First-principles data

When MoO3 (orthorhombic alpha-MoO3, Pnma) is measured, the smallest direct gap is 3.2 eV (nanostructure, diffuse reflectance spectroscopy) and the band gap is 3.2 eV. HSE06 gives beta′-MoO3 (space group P21/c) a calculated direct gap E_g^dir of 2.83 eV and a calculated band gap including spin-orbit coupling of 2.82 eV.

r²SCAN predicts that AgInSn (space group Cm, No. 8) has an ε″ (interband, 0.5 eV) of 92, an ε″ (interband, 0.75 eV) of 90, an ε″ (interband, 1 eV) of 72, an ε″ (interband, 1.25 eV) of 51, an ε″ (interband, 1.5 eV) of 43 and an ε″ (interband, 2 eV) of 26.

r²SCAN+rVV10 gives K₂CeYTe₄ (space group P2/m, No. 10) a conduction-band density-of-states effective mass of 14 m0, a conduction band effective density of states N_c at room temperature of 1.3e+21 per cm³, a separation between the lowest conduction band and the next one of the same spin of 0.00 eV, a hole density-of-states effective mass of 25 m0, a VB effective density of states at room temperature of 3.2e+21 per cm³ and a separation of the two highest valence bands in the VBM spin channel of 0.75 eV.

r²SCAN gives Sr₅Ge₂Si (space group I4/mcm, No. 140) an average atomic basin volume of strontium from Bader analysis of 23.5 Å³, an average atomic basin volume of germanium from Bader analysis of 41.2 Å³ and an average atomic basin volume of silicon from Bader analysis of 61.7 Å³.

r²SCAN gives Nb₁₃In₂ (space group P-1, No. 2) an electric field gradient V_zz at In of 7.06 ×10²¹ V/m², an indium electric field gradient (EFG) asymmetry parameter of 0.25, an unsigned quadrupole coupling constant (QCC) of In of 132 MHz and a max. NQR freq. (In) of 21.8 MHz.

r²SCAN predicts that TaWB2 (space group Amm2) has an elastic tensor component C11 of 596 GPa, an elastic tensor component C12 of 209 GPa, an elastic tensor component C13 of 193 GPa, an elastic tensor component C22 of 545 GPa, an elastic tensor component C23 of 216 GPa and an elastic tensor component C33 of 593 GPa.

r²SCAN+rVV10 gives PdIBr (space group P2₁/c, No. 14) an average Pd Bader charge of 0.31 e, an average I Bader charge of -0.01 e and an average Br Bader charge of -0.30 e.

r²SCAN gives Y5Pt2As (space group I4/mcm) an ε′(633 nm) of -2.1 and an imaginary part of the relative permittivity at 633 nm of 13.